Computed values

| compound | space group | case | measured | functional | remark | result |
|---|---|---|---|---|---|---|
| orthorhombic ordered InP0.25As0.25Sb0.5 | No. 40 | - | - | MACE-MPA-0 (machine-learned potential) | - | volume per atom 31.8 A^3/atom |
| tetragonal RuCoAl2 | No. 139 | - | - | MACE-MPA-0 (machine-learned potential) | - | lowest zone-centre optic mode frequency (negative when imaginary) 156.7 cm⁻¹ |
| rhombohedral PbSnAs2 | No. 160 | - | - | r2SCAN+D3(BJ) | - | heat of formation -0.01 eV atom⁻¹ |
| orthorhombic Ga2AlAs3 | No. 44 | - | - | DFT-PBEsol | - | a 4.011 angstrom; b lattice parameter 12.03 angstrom; unit-cell edge length c 5.665 angstrom; D_calc 4.755 g/cc; mean NN distance 2.452 angstrom; shortest As nearest-neighbour distance 2.451 angstrom |
| TiSi5C6 | P3m1 | - | - | DFT-r2SCAN | - | volume per atom 10.8 A^3/atom |
| tetragonal BaPbHf2O6 | No. 123 | sheared by +1.8% between the [100] and [001] axes | - | DFT-PBEsol | doubtful | reciprocal of the direction-averaged inverse hole effective mass 1.504 m₀ |
| alpha-silicon nitride | - | (11-20) in-plane biaxial strain of +1% | unstrained Si3N4 (P31c): optical gap = 5.6 eV (powder, diffuse reflectance edge) | HSE06+D4 | - | calculated minimum direct energy gap 6.197 eV |
| rhombohedral AlGaO3 | No. 161 | (11-20) in-plane biaxial strain of +1% | - | DFT-PBEsol | - | lowest zone-centre optic mode frequency (negative when imaginary) 184.2 cm⁻¹; ε∞ (isotropic average) 3.826; isotropically averaged refractive index n(λ → ∞) 1.956 |